PET-OMat-S (machine-learned potential) run on PbSiAs2 (R3m) (remark: doubtful: it includes the strain energy of another functional's geometry) finished: formation energy per atom = 0.1 eV atom⁻¹
PBEsol run on double perovskite Sr2NiWO6 (I4/m) finished: a-axis length = 5.509 Å, c = 7.912 Å, crystallographic density Dx = 7.107 g/cm^3, average nearest-neighbor distance ⟨dNN⟩ = 2.062 Å; vs experiment: a = 5.56, c = 7.917 Å (300 K, neutron powder diffraction); Sr2NiWO6 (tetragonal double perovskite, I4/m): density 6.97 g/cm³ (powder, nanostructure, 292 K, X-ray density, nanocrystalline, 49 nm crystallites, XRD Rietveld refinement)
PBE+D3(BJ) run on 1T-SnSe2 (P-3m1), uniaxial [11-20] strain of +0.75% finished: a-axis length = 3.844 Å, c = 5.992 Å, crystallographic density Dx = 5.964 g/cm^3, average nearest-neighbor distance ⟨dNN⟩ = 2.728 Å, shortest Sn–X distance (X in the first shell) = 2.728 Å, maximum first-shell Sn–neighbour separation r_max = 2.737 Å; vs experiment: unstrained SnSe2 (P-3m1): a = 3.81, c = 6.14 Å (single crystal); unstrained SnSe2 (trigonal, P-3m1): density 6.01 g/cm³
r2SCAN run on ordered Ta0.25Nb0.75S2 (P2/m) finished: mean atomic volume = 20 Å3/atom
HSE06 run on BaSrTi2O6 (Fm-3m), uniaxial [111] strain of -1.5% finished: calculated min. direct gap = 3.257 eV; vs experiment: BaSrTi2O6 (alloy, Pm-3m): smallest direct gap 3.96 eV (film, optical transmittance)
PET-OMAD-S (machine-learned potential) run on rutile WO2 (P4_2/mnm), ε_biax = +1.2% in the (001) plane finished: mean atomic volume = 11 Å3/atom; vs experiment: unstrained WO2 (P21/c): volume 11.09 Å³/atom (diffraction)
PBE run on Pd4Ni3Cu6Ga (R3) finished: a-axis length = 11.10 Å, c = 5.129 Å
revTPSS run on CsCl-type RuAl, ε_biax = -1.2% in the (001) plane finished: electronic density of states near the Fermi level (within about 0.2 eV) = 0.765 states/eV per atom, average Fermi velocity = 5.687 10⁵ m/s, total energy per atom referenced to zero strain = 4.479 meV atom⁻¹, average in-plane stress (σxx + σyy)/2 (tensile > 0) = -4.504 GPa
HSE06@PBE run on B2AsSb (R3m) finished: calculated min. direct gap = 1.984 eV
PBEsol run on Ga2AlPAs2 (P3m1) finished: shear sound speed (polycrystalline) = 3.185 km s⁻¹, Debye temperature from elastic constants = 376.6 K
PET-MAD-S 1.6 (machine-learned potential) run on PdNiSi2 (P2_1/m) finished: mean atomic volume = 13 Å3/atom
PBE run on HfZr3O8 (C222) finished: mean atomic volume = 15 Å3/atom
EAM (force field) run on TiTaCo6 (P4/mmm) finished: mean atomic volume = 12 Å3/atom
r2SCAN+D3(BJ)-ATM+SOC run on Sc3B5N8 (P3m1) (remark: doubtful: it includes the strain energy of another functional's geometry) finished: formation energy per atom = -0.5 eV atom⁻¹
PET-OMAD-S (machine-learned potential) run on ScNbN2O (Cmmm) finished: mean atomic volume = 16 Å3/atom
PBEsol run on La2RuAlO6 (Fm-3m) finished: formation energy per atom = -2.7 eV atom⁻¹
r2SCAN run on Pd3Nb2Se8 (Pbam), ε_biax = -1% in the (001) plane finished: calculated band gap Eg = 0.7 eV
PBEsol run on Fe2Co3Ni3 (P4mm), ε_biax = -3% in the (001) plane finished: calculated band gap Eg = 0.0 eV
PBE run on nickeline (NiAs) finished: mean atomic volume = 15 Å3/atom; vs experiment: volume 14.07 Å³/atom (diffraction)
PBEsol run on Sc4GaN5 (C2/m) finished: harmonic average of the effective mass of holes over crystal directions = 0.432 m₀, Hill shear modulus = 139.7 GPa, Hill-averaged Young's modulus = 343.7 GPa, polycrystalline Poisson's ratio ν (Hill average) = 0.231, vL (polycrystal) = 9.023 km s⁻¹
PBEsol run on Ru2CuAl5 (Pmm2) finished: formation energy per atom = -0.4 eV atom⁻¹
PBE0@PBE run on rock-salt SrS (Fm-3m) finished: calculated band gap Eg = 4.2 eV; vs experiment: band gap 4.32 eV (an indirect gap, at an unstated temperature)
HSEsol run on ordered Nb0.5Ta0.5N (P-6m2) finished: calculated band gap Eg = 0.0 eV
PBE+D3(BJ) run on SnPtS4 (P2/m) finished: harmonic average of the effective mass of holes over crystal directions = 0.499 m₀